Simulation summary

[PBE] ordered Al1.5In0.5O3 [R3]: density = 4.976 g/cm3, mean nearest-neighbour (NN) spacing = 1.912 Å, a = 5.005 Å, length of lattice vector c = 13.46 Å, average nearest-neighbor distance around In (CN = 6) = 2.194 Å, average nearest-neighbor distance around Al (CN = 6) = 1.953 Å
[PBE] NiTiO3 [R3c] (remark: not the ground state): density = 5.021 g/cm3, mean nearest-neighbour (NN) spacing = 1.903 Å, a = 5.035 Å, length of lattice vector c = 13.97 Å, average nearest-neighbor distance around Ni (CN = 6) = 2.070 Å [experimental value: NiTiO3 (hexagonal, R-3): density 5 g/cm³ (298 K); NiTiO3 (R3c): a = 5.039, c = 13.84 Å (film, high-resolution X-ray diffraction)]
[PBEsol] Li3Ga2AlSO5 [P1]: density = 4.226 g/cm3, mean nearest-neighbour (NN) spacing = 1.980 Å, a = 5.116 Å, cell parameter along the b axis = 5.200 Å, length of lattice vector c = 5.229 Å, average nearest-neighbor distance around O (CN = 6) = 2.122 Å
[PBEsol] ordered Si0.5Ge2.5N4 [R-3m]: density = 6.133 g/cm3, mean nearest-neighbour (NN) spacing = 1.913 Å, a = 5.779 Å, length of lattice vector c = 14.13 Å, average nearest-neighbor distance around Si (CN = 4) = 1.922 Å, average nearest-neighbor distance around Ge (CN = 4) = 1.949 Å
[PBEsol] LiAgCl2 [Pmmn]: density = 4.154 g/cm3, mean nearest-neighbour (NN) spacing = 2.568 Å, a = 3.707 Å, cell parameter along the b axis = 5.266 Å, length of lattice vector c = 7.606 Å, average nearest-neighbor distance around Li (CN = 6) = 2.586 Å
[PBE] HfZrSiGeO8 [I-4]: density = 6.648 g/cm3, mean nearest-neighbour (NN) spacing = 1.808 Å, a = 4.845 Å, length of lattice vector c = 10.61 Å, average nearest-neighbor distance around Ge (CN = 4) = 1.796 Å, average nearest-neighbor distance around Si (CN = 4) = 1.683 Å
[PBE] Y2InAlO6 [R3]: density = 5.472 g/cm3, mean nearest-neighbour (NN) spacing = 2.042 Å, a = 5.491 Å, length of lattice vector c = 14.49 Å, average nearest-neighbor distance around Y (CN = 6) = 2.290 Å
[LDA] InGaAl2O6 [Cm]: density = 5.495 g/cm3, mean nearest-neighbour (NN) spacing = 1.869 Å, a = 11.37 Å, cell parameter along the b axis = 2.985 Å, length of lattice vector c = 6.177 Å, conventional unit cell angle β = 105.2 °
[PBEsol] ordered Ti0.4Zr0.6N [Immm]: density = 6.716 g/cm3, mean nearest-neighbour (NN) spacing = 2.171 Å, a = 3.123 Å, cell parameter along the b axis = 4.451 Å, length of lattice vector c = 15.63 Å, average nearest-neighbor distance around Ti (CN = 6) = 2.171 Å
[PBE] Y3Ni2PdAl3 [P-6]: density = 5.586 g/cm3, mean nearest-neighbour (NN) spacing = 2.708 Å, a = 7.065 Å, length of lattice vector c = 3.930 Å, average nearest-neighbor distance around Pd (CN = 9) = 2.893 Å, average nearest-neighbor distance around Ni (CN = 9) = 2.753 Å
[rVV10] Ge4S2TeSe [Pm]: density = 4.654 g/cm3, mean nearest-neighbour (NN) spacing = 2.538 Å, a = 4.590 Å, cell parameter along the b axis = 3.923 Å, length of lattice vector c = 11.12 Å, conventional unit cell angle β = 91.01 °
[r²SCAN] Sr4AlIn3Sn4 [P3m1]: density = 5.357 g/cm3, mean nearest-neighbour (NN) spacing = 3.043 Å, a = 4.767 Å, length of lattice vector c = 18.85 Å, average nearest-neighbor distance around In (CN = 7) = 3.136 Å, average nearest-neighbor distance around Al (CN = 7) = 3.097 Å
[PBEsol] HfZrO4 [Pc]: density = 8.351 g/cm3, mean nearest-neighbour (NN) spacing = 2.060 Å, a = 5.048 Å, cell parameter along the b axis = 5.026 Å, length of lattice vector c = 5.231 Å, conventional unit cell angle β = 90.19 °
[PBEsol] AlB3Sb3As [R3m]: density = 5.348 g/cm3, mean nearest-neighbour (NN) spacing = 2.249 Å, a = 7.569 Å, length of lattice vector c = 9.379 Å, average nearest-neighbor distance around Sb (CN = 4) = 2.367 Å, average nearest-neighbor distance around As (CN = 4) = 2.228 Å
[PBE] PdAu [Pm-3m]: density = 15.11 g/cm3, mean nearest-neighbour (NN) spacing = 2.787 Å, average nearest-neighbor distance around Au (CN = 8) = 2.787 Å, average nearest-neighbor distance around Pd (CN = 8) = 2.787 Å
[PBE+D3(BJ)] SnGeSb4Te8 [Cm]: density = 6.497 g/cm3, mean nearest-neighbour (NN) spacing = 2.982 Å, a = 27.39 Å, cell parameter along the b axis = 4.285 Å, length of lattice vector c = 7.432 Å, conventional unit cell angle β = 95.29 °
[PBE] YGaScInN4 [Pmm2]: density = 6.316 g/cm3, mean nearest-neighbour (NN) spacing = 2.235 Å, a = 3.255 Å, cell parameter along the b axis = 4.720 Å, length of lattice vector c = 6.407 Å, average nearest-neighbor distance around Y (CN = 6) = 2.376 Å
[PBE+D3(BJ)] In2AlGaSe2Te2 [Pm]: density = 5.204 g/cm3, mean nearest-neighbour (NN) spacing = 2.581 Å, a = 7.003 Å, cell parameter along the b axis = 4.031 Å, length of lattice vector c = 8.676 Å, conventional unit cell angle β = 105.5 °
[PBE] Y2BiSb [P4/mmm]: density = 6.861 g/cm3, mean nearest-neighbour (NN) spacing = 3.134 Å, average nearest-neighbor distance around Bi (CN = 6) = 3.134 Å, average nearest-neighbor distance around Sb (CN = 6) = 3.134 Å
[PBEsol] CeHfO4 [P4/mmm]: density = 8.981 g/cm3, mean nearest-neighbour (NN) spacing = 2.226 Å, average nearest-neighbor distance around Ce (CN = 8) = 2.304 Å, average nearest-neighbor distance around Hf (CN = 8) = 2.210 Å
[PBE] HfIr3Co2RhAs4 [Amm2]: density = 12.79 g/cm3, mean nearest-neighbour (NN) spacing = 2.459 Å, a = 3.689 Å, cell parameter along the b axis = 7.241 Å, length of lattice vector c = 12.40 Å, average nearest-neighbor distance around Rh (CN = 2) = 2.353 Å
[PBE] KLiBi2Al2Ta2O12 [I4mm]: density = 7.278 g/cm3, mean nearest-neighbour (NN) spacing = 2.040 Å, a = 5.596 Å, length of lattice vector c = 15.62 Å, average nearest-neighbor distance around K (CN = 12) = 2.826 Å, average nearest-neighbor distance around Li (CN = 12) = 2.695 Å
[PBE] ordered Ta0.5Nb0.5P [Pc]: density = 8.748 g/cm3, mean nearest-neighbour (NN) spacing = 2.536 Å, a = 4.727 Å, cell parameter along the b axis = 4.729 Å, length of lattice vector c = 6.174 Å, conventional unit cell angle β = 112.5 °
[PBE+D3(BJ)] HfZr2TiTe8 [P2/m]: density = 7.218 g/cm3, mean nearest-neighbour (NN) spacing = 2.829 Å, a = 6.652 Å, cell parameter along the b axis = 3.826 Å, length of lattice vector c = 12.92 Å, conventional unit cell angle β = 90.23 °
[PBEsol] ZnGaAlO4 [Imma]: density = 5.394 g/cm3, mean nearest-neighbour (NN) spacing = 1.937 Å, a = 5.774 Å, cell parameter along the b axis = 5.849 Å, length of lattice vector c = 8.243 Å, average nearest-neighbor distance around Ga (CN = 6) = 1.988 Å
[PBE] ZrSc3InGa [P3m1]: density = 5.248 g/cm3, mean nearest-neighbour (NN) spacing = 2.903 Å, a = 4.937 Å, length of lattice vector c = 6.155 Å, average nearest-neighbor distance around Sc (CN = 11) = 3.140 Å, average nearest-neighbor distance around Zr (CN = 11) = 3.195 Å
[PBEsol] Fe2Ni2Tl2Te3S [C2] (remark: not the ground state): density = 8.194 g/cm3, mean nearest-neighbour (NN) spacing = 2.512 Å, a = 5.326 Å, cell parameter along the b axis = 15.03 Å, length of lattice vector c = 5.329 Å, conventional unit cell angle β = 90.08 °
[PBEsol] W2CrMoO12 [Pmm2]: density = 5.391 g/cm3, mean nearest-neighbour (NN) spacing = 1.780 Å, a = 3.712 Å, cell parameter along the b axis = 7.362 Å, length of lattice vector c = 7.975 Å, average nearest-neighbor distance around Mo (CN = 5) = 1.842 Å
[PBE] Cs2PbCdBr2Cl4 [P4/mmm]: density = 4.138 g/cm3, mean nearest-neighbour (NN) spacing = 2.969 Å, a = 7.781 Å, length of lattice vector c = 5.880 Å, average nearest-neighbor distance around Cl (CN = 2) = 2.751 Å, average nearest-neighbor distance around Br (CN = 2) = 2.940 Å
[PBEsol] FeCu [P4/mmm]: density = 8.775 g/cm3, average nearest-neighbor distance around Cu (CN = 12) = 2.521 Å, average nearest-neighbor distance around Fe (CN = 12) = 2.521 Å
[PBE+D3(BJ)] W3MoS6O2 [Cm]: density = 7.391 g/cm3, mean nearest-neighbour (NN) spacing = 2.234 Å, a = 24.62 Å, cell parameter along the b axis = 3.069 Å, length of lattice vector c = 5.289 Å, conventional unit cell angle β = 101.4 °
[LDA] SrCaZrTiO6 [I-4]: density = 5.000 g/cm3, mean nearest-neighbour (NN) spacing = 2.060 Å, a = 5.487 Å, length of lattice vector c = 8.002 Å, average nearest-neighbor distance around Sr (CN = 8) = 2.650 Å, average nearest-neighbor distance around Ca (CN = 8) = 2.570 Å